[LDA] ordered ZnSn0.5Si0.5N2 [I-4]: hole mass (harmonic mean over directions) = 1.152 m_e, shear modulus (Hill average) = 96.75 GPa, Young's modulus (Hill average) = 247.3 GPa, elastic constant C11 = 262.4 GPa, elastic constant C12 = 141.8 GPa
[HSE06] AgMnO2 [C2/m], +2% biaxial strain parallel to (100) (remark: not the ground state; doubtful): calculated band gap = 1.80 eV; vs experimental value: unstrained AgMnO2 (C2/m): band gap 1.43 eV (powder, indirect optical transition)
[PBEsol] ordered CsAgSe0.5Te0.5 [P-6m2]: formation energy = -0.65 eV per atom
[PBEsol] Nb3VP4 [P3m1]: bulk modulus = 186 GPa